{"compound": "Mo2FeB2", "space_group": "P4/mbm", "method": "r2SCAN meta-GGA", "highest lattice vibrational frequency [cm⁻¹]": 745, "centroid of the phonon DOS [cm⁻¹]": 358, "first-moment Debye temperature [K]": 687, "widest phononic band gap [cm⁻¹]": 157, "zero-point energy (ZPE) [meV atom⁻¹]": 66.6, "specific heat capacity at constant volume c_V (T = 298 K) [kJ/(kg K)]": 0.356}
{"compound": "Mg15Si", "space_group": "P-6m2", "method": "r2SCAN meta-GGA", "highest lattice vibrational frequency [cm⁻¹]": 281, "centroid of the phonon DOS [cm⁻¹]": 180, "first-moment Debye temperature [K]": 345, "widest phononic band gap [cm⁻¹]": 0, "zero-point energy (ZPE) [meV atom⁻¹]": 33.5, "specific heat capacity at constant volume c_V (T = 298 K) [kJ/(kg K)]": 0.950}
{"compound": "HfTi3O8", "space_group": "P-1", "method": "r2SCAN meta-GGA", "highest lattice vibrational frequency [cm⁻¹]": 841, "highest Γ-point LO phonon wavenumber [cm⁻¹]": 841, "centroid of the phonon DOS [cm⁻¹]": 398, "first-moment Debye temperature [K]": 763, "widest phononic band gap [cm⁻¹]": 0, "zero-point energy (ZPE) [meV atom⁻¹]": 73.9}
{"compound": "CsPd2F5", "space_group": "Imma", "method": "r2SCAN meta-GGA", "highest lattice vibrational frequency [cm⁻¹]": 562, "highest Γ-point LO phonon wavenumber [cm⁻¹]": 562, "centroid of the phonon DOS [cm⁻¹]": 225, "first-moment Debye temperature [K]": 432, "widest phononic band gap [cm⁻¹]": 42, "zero-point energy (ZPE) [meV atom⁻¹]": 41.9}
{"compound": "InTe", "space_group": "R-3m", "method": "r2SCAN+rVV10", "highest lattice vibrational frequency [cm⁻¹]": 207, "centroid of the phonon DOS [cm⁻¹]": 106, "first-moment Debye temperature [K]": 204, "widest phononic band gap [cm⁻¹]": 36, "zero-point energy (ZPE) [meV atom⁻¹]": 19.8, "specific heat capacity at constant volume c_V (T = 298 K) [kJ/(kg K)]": 0.200, "measured": "InTe (I4/mcm): Debye temperature = 169 K (single crystal, calorimetric, T^3 term of the specific heat)"}
{"compound": "KLi2O3H3", "space_group": "P21/m", "method": "r2SCAN+rVV10", "highest lattice vibrational frequency [cm⁻¹]": 3746, "highest Γ-point LO phonon wavenumber [cm⁻¹]": 3746, "centroid of the phonon DOS [cm⁻¹]": 791, "first-moment Debye temperature [K]": 1517, "widest phononic band gap [cm⁻¹]": 2395, "zero-point energy (ZPE) [meV atom⁻¹]": 147.1}
{"compound": "beta-NaFeO2-type CdGeN2", "method": "r2SCAN meta-GGA", "highest lattice vibrational frequency [cm⁻¹]": 827, "highest Γ-point LO phonon wavenumber [cm⁻¹]": 827, "centroid of the phonon DOS [cm⁻¹]": 381, "first-moment Debye temperature [K]": 731, "widest phononic band gap [cm⁻¹]": 77, "zero-point energy (ZPE) [meV atom⁻¹]": 70.9}
{"compound": "TaHfO3N", "space_group": "P21", "method": "r2SCAN meta-GGA", "highest lattice vibrational frequency [cm⁻¹]": 823, "highest Γ-point LO phonon wavenumber [cm⁻¹]": 822, "centroid of the phonon DOS [cm⁻¹]": 394, "first-moment Debye temperature [K]": 756, "widest phononic band gap [cm⁻¹]": 0, "zero-point energy (ZPE) [meV atom⁻¹]": 73.3}